r2SCAN meta-GGA gives MgCd4S4Te [I-4m2] an E_f of -0.92 eV/atom.
DFT (PBEsol) predicts that MnMg3Se4 [P-42m] has a θ_D^el of 227.4 K.
MS-PBEl gives BaSiF6 [Fm-3m] an atomic volume of 20.2 Å³/atom. Experiment gives BaSiF6 (R-3m) a volume of 13.08 Å³/atom (diffraction).
PET-MAD-S 1.6 (machine-learned potential) predicts that BiFrBr6 [R-3] has an atomic volume of 35.6 Å³/atom.
r2SCAN meta-GGA predicts that AgScSeTe [R-3m] (at 0.5 GPa) (remark: without LO-TO splitting) has a highest optical phonon frequency at Γ of 222 1/cm.
DFT (PBEsol) predicts that Ni2Sc2Ge [Immm] (+3% biaxial strain in the (010) plane) has a lowest ω_opt(Γ) (< 0 if imaginary) of 111.5 1/cm.
DFT (PBEsol) gives B19 RhMo [Pmma] a distance from rhodium to the furthest atom in its first coordination sphere of 2.757 angstrom.
EAM (force field) gives L12 TaCo3 [Pm-3m] (+2.4% biaxial strain in the (111) plane) a lowest ω_opt(Γ) (< 0 if imaginary) of 139.7 1/cm.
QSGW predicts that In3P2As [P3m1] has a theoretical smallest direct gap of 1.185 eV.
HSE06 hybrid DFT gives Sc3Sb2Se [Immm] (-3.6% uniaxial strain along [100]) an electronic DOS in a window of about ±0.2 eV centered on the Fermi energy of 0.293 states/eV per atom, a strain-induced change in total energy of 9.960 meV/atom and a longitudinal stress in uniaxial tension (+) or compression (−) of -3.776 GPa.
HSE06 hybrid DFT gives Al3InS4Se2 [Cm] a theoretical electronic band gap of 3.24 eV.
r2SCAN-L gives W2HfN [Cmmm] an atomic volume of 14.7 Å³/atom.
DFT (PBEsol) gives InPdPtSc [Imm2] an atomic volume of 17.1 Å³/atom.
DFT (PBEsol) predicts that CdAu2SiSe2Te2 [C2] has a bulk elastic modulus of 33 GPa.
DFT (PBEsol) predicts that MoTiC [R-3m] (on the lattice of TiNbC) has a ρλ along the c-axis of 21.18 10⁻¹⁶ Ω m².
HSE06 hybrid DFT gives AlW2 [I4/mcm] (on the lattice of Nb2Al) an electronic DOS in a window of about ±0.2 eV centered on the Fermi energy of 0.463 states/eV per atom.
rev-vdW-DF2 gives Po3TeCl4 [Cm] (remark: doubtful: it includes the strain energy of another functional's geometry) an E_f of -0.50 eV/atom.
evGW0@PBEsol predicts that AlInSc2N4 [P2/m] (+3.6% uniaxial strain along [100]) has a theoretical electronic band gap of 2.79 eV.
r2SCAN meta-GGA predicts that Mg3Pd4In2 [P-3m1] (on the lattice of Mg3Pd4Al2) has a resistivity ρ at 300 K of 7.1 micro-ohm cm.
r2SCAN meta-GGA gives ZnCd3Se4 [P-4m2] a reciprocal of the direction-averaged inverse hole effective mass of 0.247 mₑ.
HISS gives PNO2F6 [Cmmm] (at 0.5 GPa) a theoretical smallest direct gap of 6.577 eV.
HSE06 hybrid DFT predicts that SrMoF6 [C2/m] (+0.75% biaxial strain in the (100) plane) (remark: doubtful) has a theoretical electronic band gap of 2.18 eV.
DFT (PBEsol) gives AlGa3In2P6 [P3m1] a transverse wave speed c_T in a polycrystalline solid of 3.188 km s⁻¹ and a θ_D^el of 377.8 K.
LDA+SOC predicts that Ru3WTi4 [P4/mmm] has an electronic DOS in a window of about ±0.2 eV centered on the Fermi energy of 0.565 states/eV per atom.
PBEsol+D3(BJ) predicts that AuNaF2 [P63/mmc] has an atomic volume of 12.6 Å³/atom.
r2SCAN+D3(BJ)-ATM predicts that MgZn5O6 [P-3m1] (at 12 GPa) has a theoretical smallest direct gap of 2.313 eV.
r2SCAN meta-GGA gives Fe2Sr2OS2Cl2 [I4/mmm] an E_f of -1.72 eV/atom.
MACE-MPA-0 (machine-learned potential) gives MgGeZn2S2O2 [Pmm2] an E_f of -1.16 eV/atom.
HSE12s predicts that Fe2Ni2In [R-3m] has a theoretical electronic band gap of 0.00 eV.
OFR2 predicts that Pb2TeSe6 [C2/m] (remark: doubtful: it includes the strain energy of another functional's geometry) has an E_f of -0.17 eV/atom.
r2SCAN meta-GGA gives Pt3SSe3Te2 [P3m1] an electronic DOS in a window of about ±0.2 eV centered on the Fermi energy of 0.233 states/eV per atom.
PET-MAD-S 1.6 (machine-learned potential) gives BiBaO2Cl [Cmcm] a directionally averaged lattice thermal conductivity κ_L at room temperature of 3.417 W/m·K and an average lattice thermal conductivity of the isotopically pure crystal at room temperature of 3.426 W/m·K.